Simulation summary

C8H24In2N2 [P2_1/c, No. 14]; r2SCAN+D4; computed lowest direct band-gap energy E_dir 4.808 eV
C5H6N2O5 [P-1, No. 2]; vdW-DF3-opt2; computed lowest direct band-gap energy E_dir 2.723 eV
Cs2HgSnS4 [C2]; M08-HX; computed lowest direct band-gap energy E_dir 5.086 eV
BaCuPS4 [I-4, No. 82], biaxial ε∥ = +1.5%, (001) plane; PBEsol; computed lowest direct band-gap energy E_dir 2.008 eV
ordered Zn0.5Cd0.5Te [P-4m2, No. 115], uniaxial strain ∥ [110]: +3%, transverse dimensions constant; r2SCAN-L; computed lowest direct band-gap energy E_dir 1.073 eV
C14H12O8S4 [P-1, No. 2], uniaxial strain ∥ [001]: -1%; HSE06+D3(BJ); computed lowest direct band-gap energy E_dir 1.627 eV; direction-averaged hole mass mh (harmonic mean) 2.142 m_e
AsFNbO7Ta [Amm2, No. 38]; HSE06; computed lowest direct band-gap energy E_dir 2.037 eV
ordered RuSi0.5Ge0.5 [P2_1, No. 4]; GW (G0W0 from r2SCAN) (remark: doubtful); computed lowest direct band-gap energy E_dir 0.486 eV [expt.: RuSi0.5Ge0.5 (alloy, P213): band gap = 0.2 eV (electrical transport)]
face-centered cubic Ar; HSE06+D3; computed lowest direct band-gap energy E_dir 10.20 eV; median energy of optical excitations 16.78 eV [expt.: band gap = 13.85 eV (solid, exciton series limit, solidified gas, electron energy loss)]
CsK2InBr4 (cesium potassium indium bromide) [I4/mmm, No. 139], under an applied pressure of 2 GPa; HSE06; computed lowest direct band-gap energy E_dir 3.089 eV; direction-averaged hole mass mh (harmonic mean) 0.392 m_e
PbMoO4 (lead molybdenum oxide) [I4_1/a, No. 88], under an applied pressure of 16 GPa; PBEsol; computed lowest direct band-gap energy E_dir 1.827 eV
ordered Ga0.75Al0.25N [P3m1, No. 156], uniaxial strain ∥ [0001]: -0.8%; PBEsol; computed lowest direct band-gap energy E_dir 2.335 eV [expt.: Ga0.75Al0.25N (alloy, P63mc): band gap = 3.95 eV (film, 106 nm, 300 K, spectroscopic ellipsometry)]
GaVO4 [Cmmm]; TASK; computed lowest direct band-gap energy E_dir 1.041 eV
InSiTe3, sheet, -1.5% biaxial strain in its plane; r²SCAN; computed lowest direct band-gap energy E_dir 1.165 eV
CaMgPH [P63mc]; RS-DDH; computed lowest direct band-gap energy E_dir 3.329 eV
Bi2Te3O10 [C2/c]; PBEsol; computed lowest direct band-gap energy E_dir 2.398 eV